Computed values

* FeB-type LaSi (Pnma), (010) surface, 5.9 Å film: PBE+D3(BJ) calculated band gap 0.0 eV; vs expt.: bulk LaSi (Pnma): band gap = 0 eV (metallic, no gap)
* AlSe, 2D sheet: DFT (LDA) ionization energy 6.1 eV
* BiAs (C2/m): SevenNet-l3i5 (machine-learned potential) volume 30 Å³ per atom
* rock-salt AgBr (Fm-3m): HSE06@PBE calculated band gap 2.0 eV; vs expt.: band gap = 2.68 eV (4.2 K, analysis of the indirect optical absorption edge)
* MgCdHgTe3 (Imm2), neutral V_Te (next to 2 Cd and 2 Mg), 30-atom simulation cell: HSEsol calculated widest gap near the Fermi level 1.579 eV, calculated gap between filled and empty levels 1.579 eV
* (010) CdHgZn2S4 surface (Cm), film thickness 3.9 Å: HSE06@PBE electron affinity 3.4 eV
* CuAuSn (I4/mmm), (001) surface, 6.5 Å film: DFT-PBE work function 4.4 eV
* BN (P-6m2), 2D sheet, 3-layer: r2SCAN+rVV10 cleavage energy 0.4 J/m²
* (100) HgTeWO6 surface (P-421m), film thickness 5.3 Å: DFT-PBE surface energy 0.2 J/m²
* Na2H (P-3m1), neutral H_i, 27-atom simulation cell: DFT-PBE density of states within about 0.4 eV of the Fermi level 0.185 states/eV per atom
* (110) ZrSnSe4 surface (Imma), film thickness 10.9 Å: DFT-PBE mean distance to the nearest neighbour 2.613 Å, distance between the film's outermost nuclei 9.172 Å, shortest distance between two atoms 2.551 Å
* SnSi3O8 (Immm): DFT-PBEsol volume 9 Å³ per atom
* TaTe2 (P63/mmc): DFT-PBE density of states within about 0.2 eV of the Fermi level 0.749 states/eV per atom
* PtS2 (P-3m1), 2D sheet, 4-layer: PBE+D3(BJ) hole mass (harmonic mean over directions) 9.193 m_e
* ScZnAlO4 (R3m): SevenNet-l3i5 (machine-learned potential) shear modulus (Hill average) 68.06 GPa, Young's modulus (Hill average) 180.7 GPa, elastic constant C11 266.0 GPa, elastic constant C12 134.2 GPa, elastic constant C13 120.0 GPa, elastic constant C33 292.4 GPa
* In4PSbAs2 (Pmm2): PET-OMat-S (machine-learned potential) volume 30 Å³ per atom
* NiO (R-3m): PBEsol+U largest spin moment on one atom 1.640 μB; vs expt.: ordered moment = 2 μB (rhombohedral, for Ni, neutron diffraction)
* D022 VAl3: DFT-PBEsol density of states within about 0.2 eV of the Fermi level 0.255 states/eV per atom, mean Fermi velocity 1.997 10⁵ m/s
* CrO2, (100)-oriented film, slab thickness of about 9 Å: DFT-PBEsol density of states within about 0.2 eV of the Fermi level 0.372 states/eV per atom, spin polarisation near the Fermi level 99.96 %, largest spin moment on one atom 1.742 μB
* Y2Al2GeSi (C2/m), As_Ge, 25% As doping: DFT (r2SCAN) density of states within about 0.4 eV of the Fermi level 0.270 states/eV per atom
* TiNbCN (R3m): DFT-PBEsol density of states within about 0.2 eV of the Fermi level 0.337 states/eV per atom
* In2GaAs2Sb (P3m1): PBE+rVV10L density of states within about 0.4 eV of the Fermi level 0.090 states/eV per atom
* CuZn, (110) film, about 8 Å thick: DFT-PBE lattice constant a 2.968 Å, lattice constant b 4.198 Å, mean distance to the nearest neighbour 2.568 Å, height between the outermost atoms 6.626 Å
* ZrNb3Si2C6 (P3m1), N substituting for C (site 5 of 6), 16.7% N: rSCAN density of states within about 0.4 eV of the Fermi level 0.390 states/eV per atom